Experimentally, unstrained Ge (P43212) has a volume of 20.45 Å³/atom (diffraction). With DFT-PBEsol, we obtain for ST12 germanium (ε_biax = -1.5% in the (001) plane) a mean atomic volume of 20.0 A^3/atom. With HSE06+D3(BJ), we obtain for SrBi2O4 [R-3m] (+4.5% uniaxial strain along [11-20], other dimensions held) a calculated smallest valence-to-conduction band gap at the same k-point of 3.560 eV, a strain energy of 14.24 meV/atom and an axial stress under uniaxial loading (tensile positive) of 5.202 GPa.